Computed values

crystal	space group	case	theory	result	measured
BaAgSeF	P4/nmm	+3% uniaxial strain along [100]	HSE06	computed E_g (direct) 2.141 eV; strain energy 4.310 meV/atom; uniaxial stress σ (positive in tension) 2.024 GPa	-
CaPbF6	R-3	-	MN12-SX	computed E_g (direct) 5.218 eV	-
Zn2PAt	I-42d	-	N12-SX	computed E_g (direct) 2.266 eV	-
In2AlP2Sb	Cm	-	mBJ	computed E_g (direct) 1.098 eV	-
ceria (CeO₂)	-	+1.5% shear strain between [001] and [110]	TASK	computed E_g (direct) 2.503 eV	unstrained CeO2 (cubic fluorite, Fm-3m): smallest direct gap 3.27 eV (powder, UV-vis absorption)
Tl₂PtF₆	Fm3̄m	-	PBEsol	computed E_g (direct) 2.267 eV	-
GaSb	-	-	revTPSS	computed E_g (direct) 0.188 eV	band gap 0.67 eV (direct)
FrTl₂NbS₄	I4̄2m	+1.6% uniaxial strain along [110], other dimensions held	rev-vdW-DF2	computed E_g (direct) 2.574 eV	-
InGa₂AlP₄	P4̄2m	+0.5% biaxial strain in the (001) plane	HSE06	computed E_g (direct) 2.173 eV	-
HgCd₄SSe₄	R3m	on the lattice of HgZn4SSe4	r2SCAN	computed E_g (direct) 0.775 eV	-
Mg₂ZnO₃	Immm	+2.4% shear strain between [010] and [100]	DD-RSH-CAM	computed E_g (direct) 6.780 eV	-
Cd₅HgS₄Te₂	P1	-	r2SCAN+SOC	computed E_g (direct) 0.630 eV	-